Calculated properties

## BaPbH4 (barium lead hydride) (No. 187), on the lattice of SrPbH4
WC results
average DOS within approximately ±0.2 eV of the Fermi level: 0.050 states/eV per atom

## YNbCS (No. 160)
DFT (PBEsol) results
average DOS within approximately ±0.2 eV of the Fermi level: 0.273 states/eV per atom
⟨vF⟩: 3.437 10⁵ m/s

## LuCo3B2 (lutetium cobalt boride) (No. 191), on the lattice of LuOs3B2
r2SCAN meta-GGA results
average DOS within approximately ±0.2 eV of the Fermi level: 0.558 states/eV per atom
spin polarization near EF: -31.47 %
largest local spin magnetic moment μ_spin: 1.254 μ_B

## hcp elemental tantalum (No. 194)
WC results
average DOS within approximately ±0.2 eV of the Fermi level: 1.307 states/eV per atom

## WP2 (C2/m)
r2SCAN meta-GGA results
average DOS within approximately ±0.2 eV of the Fermi level: 0.245 states/eV per atom

## Li4Ag2ZnGe (lithium silver zinc germanide) (No. 160)
DFT (PBE) results
average DOS within approximately ±0.2 eV of the Fermi level: 0.256 states/eV per atom

## IrCo7 intermetallic (No. 187), +3% biaxial strain in the (0001) plane
DFT (PBEsol) results
average DOS within approximately ±0.2 eV of the Fermi level: 1.037 states/eV per atom
spin polarization near EF: -41.77 %
largest local spin magnetic moment μ_spin: 1.769 μ_B
strain-induced change in total energy: 29.82 meV per atom
average of the two in-plane principal stresses (tension taken as positive): 14.06 GPa

## IrRuGeSi (No. 31)
DFT (PBE) results
average DOS within approximately ±0.2 eV of the Fermi level: 0.338 states/eV per atom

## ordered W0.5Mo0.5Rh3 (No. 187)
AM05 results
average DOS within approximately ±0.2 eV of the Fermi level: 0.804 states/eV per atom

## LiLaBi2 intermetallic (No. 129), +1.5% uniaxial strain along [110]
PW91 results
remark: doubtful
average DOS within approximately ±0.2 eV of the Fermi level: 0.304 states/eV per atom

## TiNbGe4 (titanium niobium germanide) (No. 38), on the lattice of TiNbSi4
PBEsol+SOC results
average DOS within approximately ±0.2 eV of the Fermi level: 0.500 states/eV per atom

## La2TiCoO6 (Fm-3m), at 4 GPa
DFT (PBEsol) results
average DOS within approximately ±0.2 eV of the Fermi level: 0.223 states/eV per atom
spin polarization near EF: 95.92 %
largest local spin magnetic moment μ_spin: 0.864 μ_B
lab value: La2TiCoO6 (P21/c) at ambient pressure: ordered moment 2.88 μB (for Co, 1.5 K, neutron powder diffraction)